BaPtSnGe2 [I4mm] was studied in r²SCAN+SOC, where its electronic DOS in a window of about ±0.4 eV centered on the Fermi energy equals 0.345 states/eV per atom.

Within HSE, substitutional fluorine on the nitrogen site (FN) in NaCl-type manganese mononitride (1 in 16) (remark: not the ground state) is found to have an electronic DOS in a window of about ±0.4 eV centered on the Fermi energy of 0.198 states/eV per atom, a spin polarization P close to the Fermi level of 86.74 %, a net magnetic moment of the simulation cell (spin only) of 65.95 μB and a highest spin moment of any atom of 4.104 μB.

Fe3Ge [Pm-3m] was studied in LDA (VWN), where its electronic DOS in a window of about ±0.4 eV centered on the Fermi energy equals 1.058 states/eV per atom, its spin polarization P close to the Fermi level equals -54.27 % and its highest spin moment of any atom equals 2.054 μB. Experimentally, it has an ordered moment of 2.2 μB (for Fe, magnetization and Mossbauer spectroscopy).

Within r²SCAN+SOC, substitutional lanthanum on the strontium site (LaSr) in Sr2CaInN [No. 123] (1 in 16) is found to have an electronic DOS in a window of about ±0.4 eV centered on the Fermi energy of 0.759 states/eV per atom.

Within v2-sregTM, Mo2RuAl5 [No. 123] is found to have an electronic DOS in a window of about ±0.4 eV centered on the Fermi energy of 0.677 states/eV per atom.

Within DFT-LDA, a neutral vacant carbon site (VC) (site 3 of 7) in Ti2Nb3Ta2C7 [No. 8] (42-atom cell) is found to have an electronic DOS in a window of about ±0.4 eV centered on the Fermi energy of 0.334 states/eV per atom.

Within WC, a neutral carbon interstitial (C_i) in Hf4SiN3 [No. 194] (48-atom cell) is found to have an electronic DOS in a window of about ±0.4 eV centered on the Fermi energy of 0.311 states/eV per atom.

Ca2Au3Zn6 [No. 157] was studied in r²SCAN+SOC, where its electronic DOS in a window of about ±0.4 eV centered on the Fermi energy equals 0.383 states/eV per atom.

A neutral vacant titanium site (VTi) (site 2 of 5) in HfTi7C2N2 [No. 25] (36-atom cell) was studied in GGA-PBEsol, where its electronic DOS in a window of about ±0.4 eV centered on the Fermi energy equals 0.671 states/eV per atom.

Substitutional germanium on the tin site (GeSn) in Mo3SnS6Se2 [No. 156] (1 in 4) was studied in HSE (remark: doubtful: the average over energy may be far from the value at the Fermi level itself, and can even change the other way), where its electronic DOS in a window of about ±0.4 eV centered on the Fermi energy equals 0.028 states/eV per atom.

ScHf3N4 [No. 221] was studied in HSE, where its electronic DOS in a window of about ±0.4 eV centered on the Fermi energy equals 0.226 states/eV per atom.

Substitutional copper on the gold site (CuAu) (site 1 of 2) in AuAg2 [No. 189] (1 in 9) was studied in r²SCAN-L, where its electronic DOS in a window of about ±0.4 eV centered on the Fermi energy equals 0.268 states/eV per atom.